{"compound": "B4 In1 P4 Sb1", "space_group": "I-4, No. 82", "system": "constrained to the GaB4P4Sb lattice", "method": "MS0", "calculated minimum direct band gap [eV]": 1.900}
{"compound": "beta-TeO3", "method": "HSEsol", "calculated minimum direct band gap [eV]": 2.877}
{"compound": "LiO", "space_group": "C2/m", "system": "at 6 GPa", "method": "DFT (r2SCAN)", "calculated minimum direct band gap [eV]": 3.570, "lab value": "LiO (P63/mmc) at ambient pressure: optical gap 3.0 eV (powder, 295 K, UV/Vis diffuse reflectance)"}
{"compound": "Br6 Cs2 Hg1 Sn1", "space_group": "R-3, No. 148", "system": "ε_biax = +3.6% in the (0001) plane", "method": "DFT (r2SCAN)", "calculated minimum direct band gap [eV]": 1.237}
{"compound": "Be1 Se1 Te1 Zn1", "space_group": "R3m, No. 160", "method": "DSH", "calculated minimum direct band gap [eV]": 2.776}
{"compound": "La2 O6 Pb1 Ti1", "space_group": "R-3, No. 148", "method": "DFT (LDA)", "calculated minimum direct band gap [eV]": 2.144}
{"compound": "double perovskite Ca3WO6", "system": "ε_biax = -1.2% in the (100) plane", "method": "r2SCAN+D3(BJ)-ATM", "calculated minimum direct band gap [eV]": 3.867}
{"compound": "O8 Pb1 Rb2 Se2", "space_group": "R-3m, No. 166", "system": "constrained to the K2PbSe2O8 lattice", "method": "DSH", "calculated minimum direct band gap [eV]": 7.369}
{"compound": "S3 Sn2 Sr1", "space_group": "P-3m1, No. 164", "method": "DFT (r2SCAN)", "calculated minimum direct band gap [eV]": 0.751}
{"compound": "Ag1 Cd2 Ga1 Se4", "space_group": "I-42m, No. 121", "method": "GW (G₀W₀@HSE06)", "calculated minimum direct band gap [eV]": 1.682, "lab value": "Ag1 Cd2 Ga1 Se4 (Pmn21): band gap 1.7 eV (293 K, optical absorption edge)"}
{"compound": "Al1 As1 In2 P2", "space_group": "P3m1, No. 156", "method": "SCAN", "calculated minimum direct band gap [eV]": 1.352}
{"compound": "F6 Li1 Rb1 Zr1", "space_group": "P312, No. 149", "system": "constrained to the CsLiZrF6 lattice", "method": "SCAN0", "calculated minimum direct band gap [eV]": 10.53}
{"compound": "Mg1 O4 Y2", "space_group": "Cmcm, No. 63", "method": "RS-DDH", "calculated minimum direct band gap [eV]": 5.915}
{"compound": "In1 La1 Te2", "space_group": "R3m, No. 160", "system": "[11-20] axis strained uniaxially by +2%", "method": "rSCAN", "calculated minimum direct band gap [eV]": 1.744}
{"compound": "Mg1 Pb3 S6 Sn2", "space_group": "P3m1, No. 156", "system": "constrained to the MgPb3Sn2Se6 lattice", "method": "r2SCAN+SOC", "calculated minimum direct band gap [eV]": 1.047}
{"compound": "alpha-PbO2-type MgF2", "method": "r2SCANh", "calculated minimum direct band gap [eV]": 9.393, "lab value": "MgF2 (P42/mnm): optical gap 11.8 eV (single crystal)"}